Simulation summary

- Ba2PdPtH8 in C2/m: HSE12+SOC volume 14.3 Å³ per atom
- TiNbGaAl in Pmmm, +2% biaxial strain in the (100) plane: HSE06 hybrid DFT (remark: without LO-TO splitting) highest zone-center phonon frequency 324 cm⁻¹
- Ta₃MoSnP₃ in Amm2: r2SCAN meta-GGA density of states within about 0.2 eV of the Fermi level 0.414 states/eV per atom
- Cd₃ZnO₄ in Pm: SOGGA11-X computed band gap 3.19 eV [experiment: Cd3ZnO4 (alloy, Fm-3m): optical gap = 2.8 eV]
- HfTiSe₄ in Pmn2₁: PET-OMat-S (machine-learned potential) volume 25.8 Å³ per atom
- TiNbMoGe in P4mm: r2SCAN meta-GGA density 7.982 g/cm³, mean distance to the nearest neighbour 2.759 Å, lattice constant a 3.345 Å, lattice constant c 5.751 Å, mean distance from the Ge site to its 14 nearest neighbours 2.946 Å
- GdMoN3 in Cmcm: mBEEF net magnetic moment 1.40 μB per atom
- MgCd4S5 in R3m: r2SCAN+rVV10 formation energy -1.01 eV per atom
- Ta2AgGa5 in P4/mmm, on the lattice of Ta2AgAl5: HSE06 hybrid DFT computed band gap 0.00 eV
- Hg₂Zn₃STe₄ in R3m: r2SCAN meta-GGA formation energy -0.41 eV per atom
- Al₃PTe₂ in I4/mmm: r2SCAN meta-GGA bulk modulus 38 GPa
- In₃Ga₅P₂As₆ in R3m, +2.4% shear strain between [1-100] and [0001]: GAM (remark: doubtful: the gap is so narrow that the bands may be crossed or inverted) computed band gap 0.10 eV
- NbVMo₂ in Imm2: PET-OMAD-S (machine-learned potential) shear modulus (Hill average) 63.59 GPa, Young's modulus (Hill average) 173.0 GPa, Poisson's ratio (Hill average) 0.360, longitudinal speed of sound in a polycrystal 5.646 km/s, transverse speed of sound in a polycrystal 2.637 km/s, elastic Debye temperature 356.5 K
- Zn₃Se₂Te in I-4m2: SCAN computed smallest direct gap 1.510 eV
- Al₂InGaNSb₃ in Amm2: vdW-DF2 formation energy -0.19 eV per atom
- CdZnSe₂ in P6₃mc, on the lattice of HgZnSe2: DFT (PBEsol) computed band gap 0.60 eV [experiment: unstrained CdZnSe2 (alloy, F-43m): band gap = 2.1 eV (experimental value quoted from Adachi's 2009 compilation)]
- Hf₂Zr₂Se₅Te₃ in Pm: r2SCAN+D3(BJ) mean distance from Se to its 3 nearest neighbours 2.682 Å
- BaLa₂O₂ in I4/mmm: HISS lowest optical phonon at the zone centre (negative if imaginary) 17.93 cm⁻¹
- In₂GaAsPSb in Cm, +3.38% shear strain between [100] and [010]: HSE06 hybrid DFT computed smallest direct gap 0.442 eV, energy relative to the unstrained cell 2.578 meV/atom, shear stress 0.888 GPa
- r-BN in R3m, +2% uniaxial strain along [11-20]: r2SCAN+rVV10 lowest optical phonon at the zone centre (negative if imaginary) 764.3 cm⁻¹, mean lattice thermal conductivity at 300 K 355.7 W/(m K), lattice thermal conductivity across the c axis at 300 K 527.2 W/(m K), mean lattice thermal conductivity at 300 K with a single isotope of each element 416.5 W/(m K) [experiment: unstrained BN (hexagonal, P63/mmc): thermal conductivity = 400 W/(m K) (in the basal plane, 298 K, bulk, approximate); unstrained BN (phase not stated): thermal conductivity = 60 W/(m K) (ceramic, 298 to 373 K)]
- NbMoCN in R3m, at 2.5 GPa: rMS-RPBEl volume 10.7 Å³ per atom
- Sn₂GeSiO₈ in C2/m: DFT (PBEsol) bulk modulus 225 GPa
- CdAlBiSe in R3m: TASK computed smallest direct gap 0.821 eV
- Dy₂CuAu in Fm-3m: r2SCAN meta-GGA net magnetic moment 2.42 μB per atom
- AuInTe2 in P1: CAM-B3LYP (remark: doubtful: the step to a band edge, which was taken from another method's bands, may not hold here) computed band gap 3.26 eV
- InN in F-43m, at 5 GPa: r2SCAN meta-GGA lattice constant a 4.944 Å, density 7.080 g/cm³, mean distance to the nearest neighbour 2.141 Å, shortest distance from N to its first shell of neighbours 2.141 Å, longest distance from N to its first shell of neighbours 2.141 Å, change in volume -3.261 % [experiment: InN (cubic, F-43m) at ambient pressure: a = 4.98 Å (300 K), density = 6.97 g/cm³ (X-ray)]
- Pb3TeSe8 in R-3m: rVV10 (remark: without LO-TO splitting) highest zone-center phonon frequency 158 cm⁻¹
- Ge3CO8 in P1, on the lattice of Si3CO8: HISS computed smallest direct gap 7.434 eV
- Y₂Sc₂Se₃S in Pm, -2% biaxial strain in the (001) plane: DFT-LDA density of states within about 0.2 eV of the Fermi level 0.291 states/eV per atom, energy relative to the unstrained cell 8.041 meV/atom, mean in-plane stress, positive in tension -3.198 GPa
- BaCu₂GeS₃Se in P1, -2% biaxial strain in the (100) plane: PET-OMat-S (machine-learned potential) (remark: doubtful: the cells may differ in a second way, such as a distortion that only some of them made, so their differences needn't come from the stated change) mean in-plane stress, positive in tension -0.498 GPa
- Sr₂AgMg in Amm2: SevenNet-l3i5 (machine-learned potential) lowest optical phonon at the zone centre (negative if imaginary) 54.24 cm⁻¹
- MgAg₂Cu in I4/mmm, -1.2% biaxial strain in the (110) plane: r2SCAN meta-GGA lattice constant a 4.061 Å, lattice constant c 7.664 Å, density 7.981 g/cm³, mean distance to the nearest neighbour 2.792 Å, shortest distance from Mg to its first shell of neighbours 2.792 Å, longest distance from Mg to its first shell of neighbours 2.906 Å